DFT results

* CaCu5-type Ni5La (space group P6/mmm): r2SCAN volume 14.0 A^3/atom; vs lab value: volume = 14.46 Å³/atom (diffraction)
* KHf5Ta2N8 (space group P-6m2): r2SCAN volume 12.0 A^3/atom
* BiPtPd2Mg2 (space group P4/nmm): r2SCAN volume 18.3 A^3/atom
* CoNiBeSi (space group P4/nmm): r2SCAN volume 9.7 A^3/atom
* Pb2Zr7C6 (space group R-3m): r2SCAN volume 16.3 A^3/atom
* Ba2Ge3Si (space group Pnma): r2SCAN+rVV10 volume 29.7 A^3/atom
* Cd6OHS5Cl (space group P2_1/m): HSE06+D3 volume 22.1 A^3/atom
* W2ZnK3O9 (space group Cmme): r2SCAN+U volume 19.0 A^3/atom
* ThCu3Gd11SrO24 (space group P1): HSE06 volume 14.0 A^3/atom
* CoMgP (space group Pnma): r2SCAN volume 13.0 A^3/atom
* Al4SiS8 (space group F-43m): r2SCAN+rVV10 volume 18.1 A^3/atom
* Ga2RuCoScY (space group Pmc2_1): r2SCAN volume 17.6 A^3/atom
* HfMgHo2O6 (space group P2_1/c): r2SCAN volume 11.9 A^3/atom
* AgLaTe2 (space group R-3m): r2SCAN+rVV10 volume 42.0 A^3/atom
* GeAs (space group C2/m): r2SCAN volume 25.9 A^3/atom
* NiCo3Hf2 (space group R-3m): r2SCAN volume 13.7 A^3/atom
* Y2Si3O9 (space group P6_3/mcm): r2SCAN volume 13.3 A^3/atom
* BaLu2O4 (space group Cmcm): HSE06 volume 15.1 A^3/atom
* InScAg2S4 (space group P2/m): r2SCAN+rVV10 volume 19.6 A^3/atom
* Mn2La2O3Se2 (space group I4/mmm): HSE06 volume 18.1 A^3/atom
* Cu2BaTe2 (space group I4/mmm): r2SCAN+rVV10 volume 25.4 A^3/atom
* Sr12Na4K2O15 (space group I4/mmm): r2SCAN+rVV10 volume 16.5 A^3/atom
* CoNi3O6 (space group Ia-3): r2SCAN volume 9.1 A^3/atom
* MoPtO4 (space group P4/n): r2SCAN+U volume 16.3 A^3/atom